hexagonal GaN, -2.4% uniaxial strain parallel to [1-100]; r2SCAN meta-GGA; calculated smallest direct gap 2.241 eV; vs experiment: unstrained GaN (wurtzite, P63mc): band gap 3.4 eV (at Γ)
BaSb2O6 [P4/mmm], -1% isotropic strain within the (001) plane; HSE06 hybrid DFT (remark: doubtful); calculated smallest direct gap 1.343 eV
wurtzite CdSe, +1.5% uniaxial strain parallel to [11-20]; WC; calculated smallest direct gap 0.424 eV; vs experiment: unstrained CdSe (hexagonal, P63mc): band gap 1.7 eV
Mg3Hg2SSe4 [R3m]; HISS; calculated smallest direct gap 1.367 eV; hole mass (harmonic mean over directions) 0.306 m_e
BaTa2F6 [P-31m]; M06-SX; calculated smallest direct gap 0.781 eV
cuprite (Cu2O), at 4 gigapascals; vdW-DF3-opt1; calculated smallest direct gap 0.701 eV; vs experiment: Cu2O (cuprite, Pn-3m) at ambient pressure: band gap 2.17 eV
MgZn4S5 [R3m]; HSE06 hybrid DFT; calculated smallest direct gap 3.380 eV; hole mass (harmonic mean over directions) 0.487 m_e
Ba3Lu2S6 [I4/mmm]; r2SCAN-L; calculated smallest direct gap 1.739 eV
La2Si2O7 [C2/m], same cell size and shape as La2Ti2O7; HSE06 hybrid DFT; calculated smallest direct gap 6.035 eV
CsNaLiTaS4 [I-4], at 4 gigapascals; vdW-DF3-opt2; calculated smallest direct gap 2.531 eV
K2ScO6Cl [Fm-3m]; optB88-vdW (remark: doubtful: the gap is so narrow that the bands may be crossed or inverted); calculated smallest direct gap 0.071 eV
B7NAs6 [R3]; SCAN0; calculated smallest direct gap 4.131 eV
LiN3 [C2/m]; sX-LDA; calculated smallest direct gap 4.813 eV
YTeF [P-6m2]; HSE06 hybrid DFT; calculated smallest direct gap 1.443 eV
K2NiF4-type Rb2ZnF4 [I4/mmm]; HSE06 hybrid DFT; calculated smallest direct gap 7.805 eV
2H-WTe2 [P6_3/mmc], -1% uniaxial strain parallel to [0001]; rev-vdW-DF2; calculated smallest direct gap 0.983 eV
brookite TiO2 [Pbca], +6.75% shear strain between [100] and [001]; HSE06 hybrid DFT; calculated smallest direct gap 3.949 eV; energy relative to the unstrained cell 16.87 meV/atom; shear stress 7.505 GPa; vs experiment: unstrained TiO2 (brookite, Pbca): band gap 3.2 eV (direct)
CsRbGeBr4 [I4mm], +2% isotropic strain within the (110) plane; HSE06 hybrid DFT; calculated smallest direct gap 1.720 eV
CaH4S2Br2 [C2/m]; B3LYP; calculated smallest direct gap 5.654 eV
LaAsO4 [I4_1/amd]; HSE06 hybrid DFT; calculated smallest direct gap 6.189 eV
La2Hf2O7 [Fd-3m], same cell size and shape as Lu2Hf2O7; SCAN+rVV10; calculated smallest direct gap 4.946 eV
Ge3O4 [P2_1/c]; r2SCAN+rVV10; calculated smallest direct gap 2.936 eV
HfS [I4_1md]; HSE06 hybrid DFT (remark: doubtful); calculated smallest direct gap 0.465 eV
Mg2PbSiP4 [I-4]; GLLB-SC; calculated smallest direct gap 2.177 eV
Ga4AlPAs4 [R3m], -0.75% isotropic strain within the (0001) plane; DFT-LDA; calculated smallest direct gap 0.597 eV
CsRbK2ZnSb2 [R3m], on the lattice of CsRbK2ZnAs2; DFT-LDA; calculated smallest direct gap 1.205 eV
Sr4SeTe3 [Cmmm]; DD-PBE0; calculated smallest direct gap 2.837 eV
ScIn3N4 [P-43m]; r2SCAN meta-GGA; calculated smallest direct gap 1.428 eV
ceria (CeO2) [Fm-3m], +1.5% isotropic strain within the (111) plane; HSE06 hybrid DFT; calculated smallest direct gap 3.723 eV; energy relative to the unstrained cell 4.017 meV/atom; mean in-plane stress, positive in tension 3.343 GPa; vs experiment: unstrained CeO2 (cubic fluorite, Fm-3m): smallest direct gap 3.27 eV (powder, UV-vis absorption)
CsRb2BiF6 [R3]; mBEEF; calculated smallest direct gap 5.282 eV
PbSi6C7 [I-4m2]; HSE06 hybrid DFT; calculated smallest direct gap 1.619 eV
K2ZrWO6 [Fm-3m]; r2SCAN50; calculated smallest direct gap 6.522 eV